| compound | space group | functional | atomic volume [Å^3/atom] | experiment |
|---|---|---|---|---|
| tetragonal Sr2Sb | I4/mmm | r²SCAN+rVV10 | 37.1 | volume = 36.29 Å³/atom (diffraction) |